Calculated properties

| crystal | space group | system | method | remark | result | measured |
|---|---|---|---|---|---|---|
| hexagonal lanthana | - | - | PET-MAD-S 1.6 (machine-learned potential) | - | volume 16.3 Å³ per atom | La2O3 (Ia-3): volume = 18.62 Å³/atom (diffraction) |
| (110)-oriented intermetallic VIr3In2 surface | P4/mmm | 8.2 Å film | r2SCAN-L | - | calculated band gap 0.00 eV | - |
| Sr2YCu3O6 (strontium yttrium copper oxide) | P4/mmm | (101) surface, 7.1 Å film | r2SCAN+D3(BJ)-ATM | doubtful: it includes the strain energy of another functional's geometry | surface energy 1.12 J/m² | - |
| AgAlTe2 | I-42d | Lu substituting for Ag, 1 in 10 | PBEsol | - | lattice constant a 6.324 Å; lattice constant c 12.19 Å; mean distance from the doped site to its 4 nearest neighbours 2.876 Å; change in volume per atom 2.028 % | - |